Formula  Symmetry  Case  Functional  Theoretical bandgap energy [eV]  experiment
AlTaO4 (aluminum tantalate)  P-4m2, tetragonal  pressurized to 1.5 GPa  GW (G0W0@LDA)  4.95  -
Si5C3  Cm, monoclinic  +1.5% shear deformation between [001] and [010]  r²SCAN  0.00  -
SnSi4C3Ge2  R3m, rhombohedral  -  LDA  0.00  -
Au2CuSn3  P-3m1, trigonal  under uniaxial strain of -1% in the [1-100] direction  GGA-PBEsol  0.00  -
MgSn5O6  Cm, monoclinic  -  GGA-PBEsol  0.68  -
SnGe3TeSe3  Pm, monoclinic  +1.6% equibiaxial strain in (001)  HSE06@PBE  1.17  -
WMoS2Te2  P3m1, trigonal  -  rVV10  0.49  -
VBC  P-6m2, hexagonal  -  r²SCAN  0.00  -
In3GaP4  P-43m  -2.4% uniaxial strain along [110]  PBE0@PBE  2.23  In0.75Ga0.25P (P63mc): band gap 1.6 eV (nanostructure, 10 K, photoluminescence assigned to band-to-band emission)
Sn3GeO4  Cm, monoclinic  -  HSE06@PBE  2.15  -
WSe2  -  sheet  HSE06@PBE  2.05  -
ZrSiO4 (zirconium silicate)  I41/amd, tetragonal  +0.5% equibiaxial strain in (100)  HSE06@PBE  6.79  unstrained ZrSiO4 (body-centred tetragonal, I41/amd): band gap 6.5 eV (approximate)
PdNi6Cu2Sn3  P-3m1, trigonal  -1.5% equibiaxial strain in (0001)  r²SCAN+rVV10  0.00  -
WMo2N3  C2/m, monoclinic  +3.6% shear deformation between [100] and [010]  GGA-PBEsol  0.00  -
GaS  -  sheet  PW91  2.30  -
MgHgZn2Te4  P-4m2, tetragonal  under uniaxial strain of -2.25% in the [100] direction  PBE+D3  0.79  -
InTe  R3m  at 1.5 GPa  PBE+D3(BJ)  0.21  InTe (tetragonal TlSe-type, I4/mcm) at ambient pressure: band gap 0.4 eV (77 K, scanning tunnelling spectroscopy)
HfSnS2Se2  P3m1, trigonal  -1.5% equibiaxial strain in (0001)  GW (G0W0@PBE)  1.06  -
cristobalite-type boron arsenate  I-4, tetragonal  -  HSE06@PBE  6.31  -
Sr2AlBiO6  Fm-3m  at 6 GPa  LDA  0.56  -
Zr3VO8  Pm-3m, cubic  pressurized to 2 GPa  HSE  0.00  -
Ti2Hf3Nb2C7  Imm2, orthorhombic  (001) plane strained biaxially by +1.5%, remaining dimensions unchanged  GGA-PBEsol  0.00  -
Ge3Si2  R3m  +1.5% biaxial strain in the (100) plane  GFN1-xTB (tight binding)  0.16  Si0.4Ge0.6 (alloy, amorphous): optical gap 1.41 eV (film, hydrogenated alloy)
SnGeSeTe  R3m, rhombohedral  -  r²SCAN  0.55  -
cubic perovskite SrCoO3  Pm-3m  -3% biaxial strain in the (001) plane  GGA-PBE  0.00  -
ZrPtSe4  P2/m, monoclinic  pressurized to 1.5 GPa  PBE0  0.00  -
PtSiCSn  P3m1, trigonal  -  optB88-vdW  0.00  -
Co2Ni3Cu2  Cm, monoclinic  uniaxially strained by +1.6% along [001], zero transverse strain  GGA-PBEsol  0.00  -
Zn3InGaO6  R3m  +2.4% uniaxial strain along [1-100]  RPBE  1.32  Zn3InGaO6 (amorphous): optical gap 2.95 eV (298 K, nominal target composition, film Zn content differs, Tauc plot)
CuAlS2 (copper aluminum disulfide)  I-42d, tetragonal  in the unit cell of CuAlSe2  WC  0.82  unstrained CuAlS2 (chalcopyrite, I-42d): band gap 3.5 eV (298 K)
BaCaHfZrO6  Pmmm, orthorhombic  pressurized to 3 GPa  PBE0@PBE  6.00  -
CdZn3S2Te2  Cmm2, orthorhombic  under uniaxial strain of +1.5% in the [001] direction  PBE0@PBE  2.17  -